Calculated properties

Crystal  Symmetry  System  Method  Volume [Å³ per atom]  experiment
LaTbNi2Si4  Amm2  -  DFT (r2SCAN)  17.2  -
LiAlSiO4  Imma, #74  -  DFT (r2SCAN)  8.6  LiAlSiO4 (Pna21): volume = 11.54 Å³/atom (diffraction)
LuInO3  R-3  -  DFT (r2SCAN)  13.3  -
Nb3B2  P4/mbm, #127  -  DFT-PBE  12.8  -
CsAlW2O8  P-3m1, #164  -  DFT (r2SCAN)  18.3  -
Li4CuCl5  I4/m  -  r²SCAN+rVV10  16.3  -
AuNbS2  P-6m2, #187  -  DFT-PBE  19.0  -
BiSCl  P2_1/m, #11  -  r²SCAN+rVV10  26.5  BiSCl (Pnma): volume = 25.79 Å³/atom (diffraction)
CaNH  Pnma, #62  -  DFT (r2SCAN)  11.4  -
ScCu4Al8H  I4/mmm  no spin  DFT (r2SCAN)  13.7  -
Li2HfO3  C2/c, #15  -  DFT (r2SCAN)  9.9  -
RbPb2F5  I4/mcm, #140  -  DFT (r2SCAN)  19.1  -
Ti4GaC3  P63/mmc  -  DFT (r2SCAN)  11.9  -
Zr11Te8  P2/m, #10  -  r²SCAN+rVV10  24.0  -
RbGeBr3  Cc, #9  -  r²SCAN+rVV10  33.9  RbGeBr3 (Pna21): volume = 34.80 Å³/atom (diffraction)
Pt6In2Ga2B  R-3m, #166  -  DFT (r2SCAN)  17.1  -